First-principles data

| formula | space group | experiment | theory | calculated E<sub>gap</sub> [eV] |
|---|---|---|---|---|
| Tl<sub>2</sub>GeTe<sub>3</sub> | P2<sub>1</sub>/c | - | r2SCAN+rVV10 | 0.42 |
| K<sub>2</sub>Se<sub>3</sub> | Immm | - | DFT-HSE06 | 1.42 |
| LiAgMgGeTe4 | I-4 | - | DFT-r2SCAN | 1.12 |
| 1T'''-MoS<sub>2</sub> | P31m | - | r2SCAN+rVV10 | 0.48 |
| CdI2-type HfS<sub>2</sub> | - | band gap = 2.0 eV (1T layered) | vdW-DF-cx | 0.85 |
| Al<sub>7</sub>BN<sub>8</sub> | Cm | - | DFT-HSE06 | 5.06 |
| Sr<sub>2</sub>Hf<sub>3</sub>O<sub>8</sub> | C2/m | - | r2SCAN0 | 7.11 |
| CuO | C2/c | - | r2SCAN+U | 1.35 |
| SrThV<sub>2</sub>O<sub>8</sub> | Pc | - | DFT-r2SCAN | 3.64 |
| KNaScInO4 | P21/m | - | DFT-r2SCAN | 3.62 |
| La<sub>3</sub>TaV<sub>2</sub>O<sub>9</sub> | P2<sub>1</sub>/c | - | r2SCAN+U | 1.45 |
| RaCu<sub>2</sub>SnTe<sub>4</sub> | P3<sub>1</sub>21 | - | DFT-HSE06 | 0.96 |